DFT results

[r2SCAN+rVV10] rhombohedral GdCl2 (R3m, rhombohedral): V/N = 26.0 Å³ per atom
[r2SCAN+rVV10] KCoUSe3 (Cmcm): V/N = 26.0 Å³ per atom
[r²SCAN] trigonal Ba6PdPt (P-31c, trigonal): V/N = 50.1 Å³ per atom
[r2SCAN+rVV10] K3ErTm2Se6 (C2/m): V/N = 27.7 Å³ per atom
[r2SCAN+rVV10] trigonal CsTlRuCl6 (P312, trigonal): V/N = 32.4 Å³ per atom
[r2SCAN+rVV10] Cs3Rb3Bi2 (P3m1): V/N = 53.1 Å³ per atom
[r²SCAN] monoclinic Mn2CoSnC (C2/m, monoclinic): V/N = 12.8 Å³ per atom
[r²SCAN] tetragonal CaRhSi3 (I4mm, tetragonal): V/N = 17.1 Å³ per atom
[r2SCAN+rVV10] triclinic C16H30N4O2S2 (P-1, triclinic): V/N = 8.5 Å³ per atom
[r2SCAN+U] monoclinic CrTiF6 (C2/m, monoclinic): V/N = 13.2 Å³ per atom
[r²SCAN] W2Ni6Ru (C2/m): V/N = 12.0 Å³ per atom
[r²SCAN] Zr4Ni2In5 (P2/m): V/N = 20.3 Å³ per atom
[r2SCAN+U] α-Mn2V2O7: V/N = 12.8 Å³ per atom; vs experiment: Mn2V2O7 (C2/m): volume = 12.85 Å³/atom (diffraction)
[r²SCAN] hexagonal Ta2NbAlB8 (P6/mmm, hexagonal): V/N = 9.0 Å³ per atom
[r2SCAN+rVV10] monoclinic Sr2AgBi2 (C2/m, monoclinic): V/N = 32.0 Å³ per atom
[r²SCAN] orthorhombic Zr3Mn2Al6 (Pmmn, orthorhombic): V/N = 17.3 Å³ per atom
[r2SCAN+U] Ba2BiCoO6 (I4/mmm): V/N = 14.1 Å³ per atom
[r²SCAN] orthorhombic HoWB4 (Pbam, orthorhombic): V/N = 10.5 Å³ per atom
[r2SCAN+rVV10] monoclinic K2Cu2Br7 (C2/m, monoclinic): V/N = 27.6 Å³ per atom
[r2SCAN+rVV10] triclinic C8H13CuN5O7 (P-1, triclinic): V/N = 8.9 Å³ per atom
[r²SCAN] tetragonal Hf4RuZn3 (P4/mmm, tetragonal): V/N = 17.4 Å³ per atom
[r²SCAN] tetragonal Zn3Ga2Cr12S24 (I-4m2, tetragonal): V/N = 18.2 Å³ per atom
[r2SCAN+rVV10] Ba6PdS5 (C2/m): V/N = 32.8 Å³ per atom
[r²SCAN] K2CaThF8 (I-4m2): V/N = 16.0 Å³ per atom
[r²SCAN] tetragonal Ti2FeCo2IrAl2 (P-4m2, tetragonal): V/N = 12.8 Å³ per atom
[r²SCAN] tetragonal TiIr2Pt (P4/mmm, tetragonal): V/N = 14.5 Å³ per atom
[r²SCAN] Sc7Sn3C2 (Cmmm): V/N = 19.4 Å³ per atom
[r²SCAN] monoclinic Sc6C3S (P2_1/m, monoclinic): V/N = 16.6 Å³ per atom
[r2SCAN+U+rVV10] NaAgMnBr4 (Imma): V/N = 27.7 Å³ per atom
[r2SCAN+rVV10] BaCuBr5 (C2/c): V/N = 28.6 Å³ per atom
[r2SCAN+rVV10] NaMgIn2Br5 (Cmc21): V/N = 30.2 Å³ per atom
[r2SCAN+U+rVV10] monoclinic MnInBrCl2 (P2_1/m, monoclinic): V/N = 28.5 Å³ per atom